First-principles data

Formula; Space group; System; experimental value; Theory; Result
NaSbTe2; R-3m, rhombohedral; -; -; DFT (r2SCAN); heat of formation -0.54 eV per atom
orthorhombic perovskite FeO3Tb; -; -; bulk modulus 181 GPa (orthorhombic perovskite, powder, synchrotron XRD in diamond anvil cell); DFT (r2SCAN); K0 195 GPa
intermetallic Mn3Al5; I4/mmm, tetragonal; -; -; DFT (r2SCAN); K0 99 GPa
Ni2ScSbO6; R3; -; -; r2SCAN+DMFT at 600 K; proportion of states on the magnetic ions at the poorer edge of the DMFT band gap, defined as 0 if the gap is absent or set by a broad band 1 %
Ba3O5Sc2Te; P4/mmm, tetragonal; -; -; DFT (r2SCAN); heat of formation -3.21 eV per atom
CrTi2O5 (chromium titanium oxide); P-1, triclinic; -; -; r2SCAN+U; "shear modulus 93 GPa; Young modulus 242 GPa"
Al2GeN4Zn; I-42m, tetragonal; -; -; hybrid DFT (HSE06); theoretical energy gap 4.20 eV
Mg4Rh7P6; Im-3m; (111) surface; -; DFT (r2SCAN); workfunction 4.40 eV
Pb3TiO5 (lead titanium oxide); Pmmn, orthorhombic; -; -; r2SCAN+rVV10; "shear modulus 27 GPa; Young modulus 69 GPa"
intermetallic Nb2V2CoNi; Amm2, orthorhombic; -; -; DFT (r2SCAN); magnetization M 0.00 μB/atom
Cd3BeS4; I-42m; -; -; r2SCAN+rVV10; "density 4.52 g/cm3; E_compound − E_competing phases 27 meV per atom; cohesive energy per atom 3.39 eV per atom"
MgNi2F6; P42/mnm; -; -; r2SCAN+U; "shear modulus 47 GPa; Young modulus 125 GPa"
YNiSi3; Cmmm; -; -; DFT (r2SCAN); "shear modulus 94 GPa; Young modulus 226 GPa"
ScSi (scandium silicide); Fm-3m, cubic; -; -; DFT (r2SCAN); magnetization M 0.00 μB/atom
intermetallic Sc6Co2Sn; Immm, orthorhombic; -; -; DFT (r2SCAN); heat of formation -0.34 eV per atom
KBiS2 (potassium bismuth sulfide); R-3m, rhombohedral; -; KBiS2 (alloy, Fm-3m): band gap 1.23 eV (diffuse reflectance); hybrid DFT (HSE06); theoretical smallest direct band-gap energy Eg,dir 2.46 eV
intermetallic Sc3In5; Cmmm, orthorhombic; -; -; DFT (r2SCAN); K0 70 GPa
Li5Fe5Cr2O12 (lithium iron chromium oxide); C2, monoclinic; -; -; DFT (r2SCAN); "density 4.75 g/cm3; cohesive energy per atom 4.98 eV per atom"
Ta3Si2 (tantalum silicide); P4/mbm, tetragonal; -; -; DFT (r2SCAN); K0 224 GPa
InSb2Se3; P-1, triclinic; -; -; r2SCAN+rVV10; mean atomic volume 29.1 Å³ per atom
Y4ZrN5 (yttrium zirconium nitride); I4/m, tetragonal; -; -; DFT (r2SCAN); mean atomic volume 14.0 Å³ per atom
pyrophanite (MnO3Ti); R-3, rhombohedral; u: 10.0, double counting: following, bands: pbesol, kelvin: 600; -; PBEsol+DMFT at 600 K with U = 10 eV, paramagnetic; "DMFT bandgap Eg in the PM phase 4.16 eV; maximum persistent local moment μ_loc (one Cartesian component, paramagnetic DMFT) 4.86 Bohr magnetons; maximum root-mean-square z component of the instantaneous local moment in DMFT 4.88 Bohr magnetons"
Ruddlesden-Popper SrLa2Al2O7; I4/mmm; -; -; hybrid DFT (HSE06); theoretical energy gap 4.48 eV
Ta4GaC3 (tantalum gallium carbide); P63/mmc, hexagonal; -; -; DFT (r2SCAN); mean atomic volume 12.7 Å³ per atom
LiNiO2 (lithium nickel oxide); C2/m, monoclinic; (112) facet; -; DFT (r2SCAN); E_surf 0.81 J/m²
As3Cd2Ge2P; C2, monoclinic; start: r²SCAN, carriers: electrons; -; G0W0 from r2SCAN; "G0W0 electron effective mass along the lightest direction 0.05 mₑ; electron effective mass m* from one-shot GW along the axis of largest mass 0.06 mₑ; electron DOS effective mass (G0W0) 0.05 mₑ; assured conduction-band density of states effective mass in the G0W0 approximation 0.05 mₑ; Nv*K* (electrons, G_0W_0) 0.9; assured electron complexity factor (G0W0) 0.9"
Zr5Mo; C2/m; -; -; DFT (r2SCAN); heat of formation 0.03 eV per atom
CaMn2As2 (calcium manganese arsenide); P-3m1, trigonal; -; -; DFT (r2SCAN); "density 4.62 g/cm3; E_compound − E_competing phases -117 meV per atom; cohesive energy per atom 3.77 eV per atom"
La2SnSe5 (lanthanum tin selenide); Pbam, orthorhombic; -; -; r2SCAN+rVV10; magnetization M 0.00 μB/atom
AlB2-type B2Ta; -; -; volume 8.81 Å³/atom (diffraction); DFT-PBEsol; mean atomic volume 9.0 Å³ per atom
Pt2SnSb3 (platinum tin antimonide); Pm, monoclinic; -; -; DFT (r2SCAN); magnetization M 0.00 μB/atom
Ba2O5Se; Pnma, orthorhombic; -; -; hybrid DFT (HSE06); theoretical energy gap 4.52 eV